Computed values

bond-order (force field) run on wurtzite ZnTe in P63mc, -0.8% biaxial strain in the (10-10) plane finished: mean atomic volume = 27.2 A^3/atom [expt.: unstrained ZnTe (P63mc): volume = 27.59 Å³/atom (diffraction)]